crystal & space group & case & experimental value & functional & remark & result \\
\hline
CrNiAs & P-62m & -1.2% biaxial strain in the (0001) plane & CrNiAs (P-62m): net moment = 0.37 μB/atom (at 4.2 K, from magnetisation, by an Arrott plot, on a polycrystal) & LAK & - & magnetization M 1.05 μB/atom \\
Ti2Co2NiSi4 & P3m1 & - & - & DFT (PBEsol) & - & average volume per atom 13.7 Å3/atom \\
CrPtS4 & P2/m & uniaxial ε_[001] = +1.5%, ε⊥ = 0 & - & rev-vdW-DF2 & - & ⟨dNN⟩ 2.378 Å; smallest first-neighbour distance of sulfur 2.373 Å; longest S bond length in the first coordination shell 2.417 Å \\
rock-salt hafnium monocarbide & Fm-3m & - & - & MACE-MPA-0 (machine-learned potential) & without LO-TO splitting & ω_max(Γ) 387 cm^-1 \\
Na3Cl2Br & P-6m2 & - & - & PW91 & - & formation energy per atom -1.98 eV/atom \\
barium triselenide (BaSe3) & P-42_1m & +2.25% (001) biaxial strain & unstrained BaSe3 (P-421m): band gap = 1.6 eV (powder, optical absorption edge) & HSE06@PBE & - & calculated band gap Eg 1.79 eV \\
AlBAs2 & Cm & - & - & PET-MAD-S 1.6 (machine-learned potential) & - & average volume per atom 19.4 Å3/atom \\
CoPdSi2 & P2_1 & -4.5% (001) biaxial strain & - & DFT (PBEsol) & - & average volume per atom 12.0 Å3/atom \\